First-principles data

compound & space group & system & lab value & theory & remark & highest zone-center phonon frequency [cm-1] \\
\hline
Sr2Pt2Sn & Immm & - & - & PET-OMat-S (machine-learned potential) & without LO-TO splitting & 158 \\
nickel sulfide (NiS$_2$) & P$\bar{3}$m1 & - & NiS2 (Pa-3): highest zone-centre phonon 490 cm⁻¹ (Raman) & rVV10 & without LO-TO splitting & 327 \\
PdO$_2$F & C222$_1$ & at the lattice parameters of NiO$_2$F & - & r²SCAN & without LO-TO splitting & 1059 \\
AlGa$_4$N$_2$P$_3$ & R3m & - & - & r²SCAN & without LO-TO splitting & 701 \\